Computed values

Within DFT-r2SCAN, GeHfO3 (No. 221) is found to have a mean atomic volume of 14 A^3/atom.
rosiaite (lead metaantimonate) was studied in DFT-HSE06, where its mean atomic volume equals 15 A^3/atom. Experiment gives PbSb2O6 (P-31m) a volume of 14.49 Å³/atom (diffraction).
Within DFT-PBEsol, SrFeN2 (No. 64) (biaxially strained by +1.5% in the (100) plane) is found to have a mean atomic volume of 14 A^3/atom.
Ti2PdNi3Al2 (P3m1) was studied in PET-OMat-S (machine-learned potential), where its mean atomic volume equals 14 A^3/atom.
Co2AgNi2Al5 (No. 38) was studied in PET-OMat-S (machine-learned potential), where its mean atomic volume equals 13 A^3/atom.
Mg2RhAl3 (R-3m) (at 10 GPa) was studied in DFT-r2SCAN, where its mean atomic volume equals 15 A^3/atom.
V3Cr5 (No. 123) was studied in DFT-PBEsol, where its mean atomic volume equals 12 A^3/atom.
Within DFT (LDA), GeWS2Se2 (No. 164) is found to have a mean atomic volume of 19 A^3/atom.